Calculated properties

[GLLB-SC] rock-salt SrTe (Fm-3m), +3.6% biaxial strain in the (111) plane: calculated VBM–CBM gap = 3.15 eV [expt.: unstrained SrTe (Fm-3m): smallest direct gap 3.6 eV (optical spectroscopy)]
[GW (G₀W₀@PBE)] ordered Sc0.5Al0.5N (P3m1), lattice fixed to that of ScGaN2: calculated VBM–CBM gap = 4.35 eV
[PBEsol] B1 Li1 O4 Si1 (I-4), (001) plane strained biaxially by +0.8%: calculated VBM–CBM gap = 6.41 eV
[PBEsol] Ag (Fm-3m), at 9 GPa: calculated VBM–CBM gap = 0.00 eV [expt.: Ag (Fm-3m) at ambient pressure: band gap 0 eV (a metal, no gap)]